DFT results

- Cu2S [Pn-3m]: r2SCAN+D3(BJ) theoretical lowest direct bandgap 1.665 eV [experiment: Cu2S (γ (chalcocite), P21/c): smallest direct gap = 1.83 eV (film, 300 K, transmission and reflection)]
- ScSbSeTe2, sheet, +0.5% uniaxial strain along a shortest lattice vector: HSE06 (remark: doubtful: the k-points may have missed a band edge, or a crossing of bands) theoretical bandgap energy 1.28 eV
- Zr₂Al₂O₇ [C2/m, no. 12], at 8 GPa: LDA theoretical lowest direct bandgap 3.323 eV
- SrAl2SnO6 [R32]: SevenNet-l3i5 (machine-learned potential) V/N 10.7 Å3/atom
- In2BSb3 [I-4m2]: PBEsol elastic stiffness constant C33 88.12 GPa, elastic stiffness constant C44 28.65 GPa
- Fe₇CoN₂ [P4/mmm, no. 123]: PBE net magnetization 1.88 μ_B/atom
- TiMg₂SiO₆ [R3, no. 146], -3% uniaxial strain along [1-100]: PBE average electron effective mass 2.23 m₀
- MoSeTe [P6̄m2, no. 187], P-6m2 order with 7% unlike pairs: MACE-MPA-0 (machine-learned potential) (remark: doubtful: it includes the strain energy of another functional's geometry) E − E(P6̄m2 order, 0% unlike pairs) 1.641 meV per atom
- ordered Hf₀.₅Zr₀.₅N [P3m1, no. 156]: r²SCAN (remark: doubtful: it includes the strain energy of another functional's geometry) energy relative to the P3̄m1 ordering -5.921 meV per atom
- ordered K₁.₅Li₀.₅O [Pn3̄m, no. 224], at 12 GPa: HSE06 theoretical lowest direct bandgap 3.633 eV
- ilmenite SnZnO₃: PBEsol average electron effective mass 0.19 m₀
- ZnGeN₂ [P3m1, no. 156]: PBEsol V/N 11.5 Å3/atom [experiment: ZnGeN2 (Pna21): volume = 11.40 Å³/atom (diffraction)]